| formula | space group | system | measured | theory | remark | result |
|---|---|---|---|---|---|---|
| ferrous selenide | Cmme | +1.5% uniaxial strain parallel to [010] | FeSe (Cmme): a = 5.309, b = 5.331, c = 5.487 Å (50 K, neutron powder diffraction, on the paper's own axes); unstrained FeSe (P4/nmm): density 6.7 g/cm³ (300 K) | rev-vdW-DF2 | - | unit-cell parameter a 5.093 angstrom; b lattice parameter 5.257 angstrom; c-axis lattice parameter 5.526 angstrom; density 6.052 g/cc; mean nearest-neighbor separation 2.333 angstrom; shortest center-to-vertex distance in the Fe coordination polyhedron 2.333 angstrom |
| AuGa$_4$ | Ccce | - | - | r2SCAN | - | formation enthalpy -0.1 eV/atom |
| LuVS$_4$ | I4$_1$/amd | -2% uniaxial strain parallel to [110] | - | RPBE | - | m$_h$* (harmonic average over directions) 1.214 m0 |
| Sr$_2$CdFeO$_4$ | I4/mmm | -2.4% isotropic strain within the (100) plane | - | PET-OMat-S (machine-learned potential) | - | strain energy per atom 11.24 meV atom⁻¹; half-trace of the in-plane stress tensor (compression negative) -5.144 GPa |
| ordered In$_{0.5}$GaAl$_{0.5}$O$_3$ | R3 | uniaxial [11$\bar{2}$0] strain of -3%, laterally clamped | - | PBEsol | doubtful | m$_h$* (harmonic average over directions) 1.477 m0 |
| FeCo2Ni | P4mm | - | - | revTPSS | - | net magnetic moment μ 1.7 μB per atom |
| MgY$_2$GeS$_6$ | P$\bar{6}$m2 | pressurized to 8 GPa | - | PET-MAD-S 1.6 (machine-learned potential) | - | volume 21 A^3/atom |
| MgCdCu2O4 | P4mm | at 5 GPa | - | rev-vdW-DF2 | - | density of states within about 0.2 eV of the Fermi energy 0.289 states/eV per atom |
| TiPtSi$_2$ | Pmmm | -3.6% uniaxial strain parallel to [010] | - | PBEsol | - | volume 14 A^3/atom |
| SbSe$_3$ | P4/mmm | shear strain of +5.4% between the [001] and [100] directions | - | PBEsol | without LO-TO splitting | top zone-centre optical mode 119 cm^-1 |
| RbSrFeO$_3$ | Cmce | - | - | PBE+U | - | volume 18 A^3/atom |
| Ga$_3$PAs$_2$ | Cmc2$_1$ | - | - | PET-MAD-S 1.6 (machine-learned potential) | - | formation enthalpy -0.5 eV/atom |
| Ga$_2$AlN$_3$ | Imm2 | - | - | PET-OMat-S (machine-learned potential) | - | volume 11 A^3/atom |
| monoclinic RuHfPb$_2$O$_6$ | #12 | - | - | vdW-DF2 | - | volume 14 A^3/atom |
| SnSSe | - | nanosheet, isotropic in-plane strain of +2% | - | PBEsol | doubtful | ionization energy 6.5 eV |
| ScGe$_2$SbSe$_5$ | P3m1 | - | - | PBE0 | - | calculated band gap 1.6 eV |
| gallium(III) phosphide | F$\bar{4}$3m | keeping the GaAs lattice | unstrained GaP (F-43m): smallest direct gap 2.78 eV (298 K, at zone centre) | B3LYP | - | calculated direct band gap 2.009 eV |
| Al$_2$Zr$_2$O$_7$ | C2/m | pressurized to 12 GPa | - | LDA | - | m$_h$* (harmonic average over directions) 1.557 m0 |
| Zr$_4$CoNi$_3$Si$_4$ | Pm | - | - | MS2 | - | density of states within about 0.4 eV of the Fermi energy 0.495 states/eV per atom |
| AuBiS$_2$ | P3m1 | - | - | r2SCAN | doubtful: it includes the strain energy of another functional's geometry | formation enthalpy 0.0 eV/atom |
| ordered HgS$_{0.5}$Se$_{0.25}$Te$_{0.25}$ | P1 | 58% unlike-species pairs, P1 ordering | - | PET-OMat-S (machine-learned potential) | - | compression modulus 42 GPa |
| rutile nickel difluoride | P4$_2$/mnm | (001) plane strained biaxially by +1.6%, remaining dimensions unchanged | - | r2SCAN | doubtful | m$_h$* (harmonic average over directions) 6.529 m0 |
| PbHgS$_2$ | R$\bar{3}$m | pressurized to 4 GPa | - | r2SCAN | - | volume 22 A^3/atom |
| ordered Si$_{0.5}$Ge$_{0.25}$Sn$_{0.25}$ | P3m1 | pressurized to 4 GPa | - | PBE | - | volumetric strain -5.551 % |
| ordered In$_{0.5}$Al$_{1.5}$NP | Pm | - | - | PBE | - | formation enthalpy -0.6 eV/atom |
| SnPb | Fm$\bar{3}$m | keeping the SnSb lattice | - | PBEsol | - | density of states within about 0.2 eV of the Fermi energy 0.548 states/eV per atom; C$_{11}$ 144.8 GPa; C$_{12}$ 23.55 GPa; C$_{44}$ -0.98 GPa |
| gallium monosulfide | R$\bar{3}$m | -3% uniaxial strain parallel to [1$\bar{1}$00] | unstrained GaS (P63/mmc): volume 21.57 Å³/atom (diffraction) | PBE+D3(BJ) | - | volume 21 A^3/atom |
| Bi$_2$Zn | I4/mmm | - | - | r²SCAN+rVV10 | - | calculated band gap 0.0 eV |
| KRbInNaCl$_6$ | F$\bar{4}$3m | - | - | r2SCAN | doubtful | m$_h$* (harmonic average over directions) 1.615 m0 |
| SiC$_3$ | Pmm2 | pressurized to 8 GPa | - | PBE+D3(BJ) | - | unit-cell parameter a 2.813 angstrom; c-axis lattice parameter 5.033 angstrom; density 2.646 g/cc; mean nearest-neighbor separation 1.553 angstrom; shortest center-to-vertex distance in the C coordination polyhedron 1.329 angstrom; longest C bond length in the first coordination shell 1.629 angstrom |
| TiNbAl2 | P4/mmm | - | - | BLYP | - | formation enthalpy -0.4 eV/atom |
| ordered Ga$_{0.5}$In$_{1.5}$O$_3$ | R3 | - | - | PBEsol | - | density 7.092 g/cc; mean nearest-neighbor separation 2.050 angstrom; unit-cell parameter a 5.393 angstrom; c-axis lattice parameter 14.23 angstrom; average distance from the Ga site to its 6 nearest neighbors 2.027 angstrom |